DFT results

DFT (r2SCAN) gives LuZrHgGa$_2$ (space group Pmc2$_1$) an average volume per atom of 20.0 A^3/atom.
hybrid DFT (HSE06) predicts that AgMgF$_5$ (space group P$\bar{1}$) has a calculated minimum direct band gap of 3.26 eV.
r2SCAN+rVV10 predicts that HfSe$_2$S (space group P2$_1$/m) has a formation enthalpy of -1.27 eV atom⁻¹.
hybrid DFT (HSE06) predicts that LiPbBr$_3$ (space group R3c) has a calculated minimum direct band gap of 4.41 eV.
DFT (r2SCAN) predicts that YWO$_4$Br (space group C2/m) has a formation enthalpy of -2.74 eV atom⁻¹.
DFT (r2SCAN) predicts that BeCO3 (space group Ama2) has an average volume per atom of 10.3 A^3/atom.
PBEsol+DMFT at 600 K with a fixed double counting predicts that VRhAs (space group Pnma) (double counting: fixed, kelvin: 600) has a percentage of magnetic-ion-derived states at the poorer edge of the DMFT gap E$_g$, reported as 0 if E$_g$ is zero or set by a wide band of 0.0 %.
r2SCAN+U predicts that nickel(II) orthosilicate (space group Pnma) has a shear elastic modulus of 81 GPa and a tensile modulus of 207 GPa. When it is measured, the shear modulus is 79.5 GPa (Brillouin spectroscopy).
r2SCAN+rVV10 predicts that LiAs$_2$F$_7$ (space group Cm) has an average volume per atom of 14.1 A^3/atom.
DFT (r2SCAN) predicts that Sr$_2$MnCd$_2$As$_2$O$_2$ (space group I4/mmm) has a frozen-geometry energy gain of ferromagnetic over antiparallel order of -29.0 meV per magnetic atom, a change in E$_{AFM}$ − E$_{FM}$ per 1% volume expansion of 0.04 meV per magnetic atom, a volume change on going from antiparallel to parallel spin order of 0.01 %, a FM/AFM ratio of local magnetic moment magnitudes of 1.01, an absolute change in the FM–AFM energy difference for a 1% volume increase of 0.04 meV per magnetic atom and an abs(ΔV/V) required for degeneracy of the parallel and antiparallel spin configurations of 594.2 %.
r2SCAN+U gives Rb$_2$FeI$_3$Br (space group P2) a density of 3.09 g/cc and a decomposition energy (negative if stable) of 31 meV/atom.
DD-r2SCANH with spin-orbit coupling gives NaBaAs (space group Pnma) an offset of the lowest direct gap above the band gap computed with DD-r²SCANH of 0.00 eV.
DFT (r2SCAN) predicts that Ca2TiReO6 (space group P21/c, No. 14) has a magnetic moment of 0.00 μB/atom.
DFT (r2SCAN) gives GdPt$_2$Ge$_2$ (space group P4/nmm) a formation enthalpy of -0.93 eV atom⁻¹.
r2SCAN+rVV10 gives Ag$_2$TeCl$_6$ (space group P$\bar{3}$1m) a density of 4.16 g/cc, a decomposition energy (negative if stable) of 21 meV/atom and a cohesive energy (E$_{coh}$) of 2.58 eV atom⁻¹.
r2SCAN+rVV10 predicts that ilmenite-type TlSbO3 (space group R-3) has a magnetic moment of 0.00 μB/atom.
a study of an altermagnet's splitting in HSE06 (with r2SCAN+U's k-mesh correction) gives CaFeF$_5$ (space group C2/c) a HSE06-calculated average altermagnetic (AM) splitting of opposite-spin bands of 0.024 eV.
r2SCAN+rVV10 predicts that KAuS (space group Cmcm) has a formation enthalpy of -0.84 eV atom⁻¹.
DFT (PBE) predicts that FeIr$_3$ (space group Pm$\bar{3}$m) has an average volume per atom of 13.9 A^3/atom.
hybrid DFT (HSE06) gives RbYP$_2$O$_6$ (space group P$\bar{3}$1c) a calculated minimum direct band gap of 6.41 eV.
r2SCAN+U predicts that Cr$_2$NF$_3$ (space group Imm2) has a density of 3.86 g/cc, a decomposition energy (negative if stable) of 369 meV/atom and a D(E$_F$) of 0.26 per eV per atom.
r2SCAN+rVV10 gives Cu2MnTe2 (space group C2/m) an average volume per atom of 23.3 A^3/atom.
r2SCAN+U gives Mg$_2$Mn$_2$Ta$_2$O$_9$ (space group P$\bar{3}$c1) a magnetic moment of 0.00 μB/atom.
r2SCAN+U gives lithium ferrite (space group R$\bar{3}$m) a density of 4.75 g/cc. Measurements on LiFe5O8 (inverse spinel, P4332) find a density of 4.752 g/cm³.
r2SCAN+rVV10 gives CsSb$_4$O$_6$I (space group P6/mmm) a formation enthalpy of -1.47 eV atom⁻¹.
r2SCAN+rVV10 gives Cs$_4$Sn$_2$I$_7$Br$_5$ (space group Pm) an average volume per atom of 40.2 A^3/atom.
DFT (r2SCAN) gives zinc blende chromium monosulfide a density of 3.43 g/cc, a decomposition energy (negative if stable) of 197 meV/atom, a cohesive energy (E$_{coh}$) of 3.92 eV atom⁻¹ and a D(E$_F$) of 0.60 per eV per atom. Experimentally, CrS (phase not stated) has a density of 3.97 g/cm³ (powder) and a cohesive energy of 824 kJ/mol (heats of formation).
DFT (r2SCAN) predicts that Fe$_2$NiPt$_2$ (space group Imm2) has a max. atomic moment of 3.32 μ_B, a μ$_{0M}$ of 1.39 T, a magnitude of the spin polarisation of the Fermi-level density of states of 58 % and an energy of the lowest non-ferromagnetic order relative to the ferromagnetic state of 11.3 meV per magnetic atom.
DD-r2SCANH with spin-orbit coupling gives Ca$_2$Hf$_7$O$_{16}$ (space group R$\bar{3}$) a calculated band gap of 6.96 eV.
DFT (r2SCAN) predicts that Cr2SbO6 (space group P42/mnm) has a calculated band gap of 0.00 eV.
DFT (r2SCAN) predicts that lithium antimonate (space group C2/m) has an average sound velocity v$_m$ of 3.10 km/s, a maximum speed of sound in any direction of 7.16 km/s, a min. single-crystal sound speed (all directions) of 1.74 km/s, a characteristic acoustic impedance of the polycrystalline material of 27.4 MRayl and a minimum lattice thermal conductivity at 300 K (Cahill model) of 1.07 W m-1 K-1.
r2SCAN+rVV10 gives Ni$_2$CuZn (space group I4/mmm) a shear elastic modulus of 65 GPa and a tensile modulus of 175 GPa.